First-principles data

r²SCAN+U+rVV10 predicts that trigonal V$_{2}$B$_{2}$N$_{2}$(BF$_{4}$)F$_{3}$ [P312] has a calculated energy gap of 2.56 eV.

HSE06 gives rhombohedral MgZnNi$_{3}$O$_{8}$ [R-3m] a calculated energy gap of 2.47 eV.

When HfGeTe4 (Cmc21) is measured, the optical gap is 0.6 eV (assuming an indirect gap, at room temperature, from a Tauc plot of absorption). HSE06 predicts that orthorhombic HfGeTe$_{4}$ [Cmc2$_{1}$] has a calculated energy gap of 0.70 eV.

G0W0 with spin-orbit coupling predicts that Cs3Li2ScF8 [P-3m1] has a calculated energy gap of 10.11 eV.